Formula	Symmetry	experiment	Theory	Remark	Elastic constant C33 [GPa]	Elastic constant C44 [GPa]	Elastic constant C66 [GPa]
BiAgCs<sub>2</sub>Br<sub>6</sub> double perovskite	-	C44 = 10.1 GPa (single crystal, 293 K, Brillouin light scattering)	r²SCAN0	-	41.2	7.9	7.9
Pb<sub>2</sub>KCl<sub>5</sub>	P2<sub>1</sub>/c	-	HSE06+D3	it relaxed far from the starting structure	41.5	13.9	17.2
NbIr	P4/mmm	-	PBE0	-	519	134	44.5
orthorhombic gadolinium ferrite	-	-	revPBE	-	249	71.4	94.3
NaCl-type NaBr	-	C44 = 9.7 GPa (rock-salt, single crystal, 293 K)	DFT-r2SCAN	-	47.3	10.9	10.9
CePO<sub>4</sub>	P2<sub>1</sub>/c	-	DFT-PBE	-	145	45.8	42.7
rock-salt SrSe	-	-	BLYP	-	81.9	21.9	21.9
cubic ScF<sub>3</sub>	-	-	BEEF-vdW	-	220	18.8	18.8
CaWO4	I41/a	C33 = 125 GPa (scheelite, single crystal, 298 K), C44 = 34 GPa (single crystal, 293 K), C66 = 38.7 GPa (tetragonal, single crystal, 298 K)	SCAN	-	147	34.2	41.5
rhombohedral Sb	R-3m	C33 = 44.9 GPa (α-As type), C44 = 39.5 GPa (single crystal, 298 K), C66 = 34.2 GPa (single crystal, 298 K)	HSE06+D3	-	62.5	61.1	47.4
naquite (FeSi)	-	C44 = 125.2 GPa (single crystal, 300 K)	BEEF-vdW	-	392	156	156
apatite Ca<sub>5</sub>P<sub>3</sub>O<sub>12</sub>F	-	C33 = 178 GPa (apatite), C44 = 42.51 GPa (fluorapatite, single crystal, 298 K, natural Durango crystal, adiabatic, ultrasonic pulse superposition), C66 = 49.5 GPa (fluorapatite, sonic velocity)	DFT-PBE	-	165	30.9	44.8
Ti<sub>4</sub>AlN<sub>3</sub> MAX phase	-	-	r²SCAN0	-	421	181	164
kosmochlor (CrNaSi<sub>2</sub>O<sub>6</sub>)	-	-	AM05	-	275	67.2	94.1
AlNb<sub>4</sub>C<sub>3</sub> MAX phase	-	-	PBE+D3	-	365	177	158
D03-ordered AlFe<sub>3</sub>	-	C44 = 124.8 GPa (DO3)	vdW-DF-cx	-	236	154	154
YAl2	Fd-3m	-	BLYP	-	149	43.9	43.9
Pb	Fm-3m	C44 = 14.7 GPa (fcc, single crystal, 298 K, adiabatic, approximate)	optB86b-vdW	-	52.9	19.6	19.6
CaRbF<sub>3</sub>	Pm-3m	-	BEEF-vdW	-	91.8	21.6	21.6
famatinite-type Cu<sub>3</sub>SbSe<sub>4</sub>	-	-	RPBE	-	66.7	26.3	24.8
MgCr2O4	Cmcm	-	DFT (LDA)	-	418	126	145
fcc Rh	-	C44 = 184 GPa (single crystal)	r²SCAN+D3	-	465	206	206
theta-Al<sub>2</sub>Cu	I4/mcm	-	revTPSS	-	214	30.5	55.3
pyrochlore Ti<sub>2</sub>Y<sub>2</sub>O<sub>7</sub>	-	C44 = 97.2 GPa (at room temperature, by resonant ultrasound spectroscopy, on a single crystal)	DFT-PBEsol	-	352	101	101